Calculations on Cu$_{2}$Pt$_{4}$Rh [R$\bar{3}$m] with r²SCAN yield a formation energy of -0.10 eV/atom.
With r2SCAN+rVV10, we obtain for LaInSb [P4/nmm] (no spin) a formation energy of -0.97 eV/atom.
Calculations on TiNa$_{2}$S$_{3}$ [C2/m] with r2SCAN+rVV10 yield a formation energy of -1.52 eV/atom.
With r2SCAN+rVV10, we obtain for tellurium(IV) oxide [Pbcn] a formation energy of -1.01 eV/atom. Experimentally, TeO2 (P41212) has a formation enthalpy of -323.3 kJ/mol (298 K, Barin thermochemical tables).
Calculations on ZnCuAgSiS$_{4}$ [Pna2$_{1}$] with HSE06 yield a formation energy of -0.67 eV/atom.
Calculations on Au$_{2}$RuReNb$_{2}$ [Pmma] with r²SCAN yield a formation energy of -0.19 eV/atom.
Calculations on Sn$_{7}$PbTe$_{8}$ [Fm$\bar{3}$m] with r2SCAN+rVV10 yield a formation energy of -0.31 eV/atom.
Calculations on Cu24AsSe6S5 [P1] with r²SCAN yield a formation energy of -0.14 eV/atom.
With r²SCAN, we obtain for Ta$_{3}$Ti$_{3}$LaN$_{10}$ [Amm2] a formation energy of -1.44 eV/atom.
With r²SCAN, we obtain for Ag$_{5}$Os$_{4}$Re$_{5}$Hf$_{12}$ [P4/m] a formation energy of -0.41 eV/atom.
Calculations on Ga$_{3}$Pt$_{3}$Y$_{2}$ [Im$\bar{3}$m] with r²SCAN yield a formation energy of -0.96 eV/atom.
Calculations on Hf$_{3}$GaB$_{3}$Bi$_{2}$ [P321] with PBEsol yield a formation energy of -0.59 eV/atom.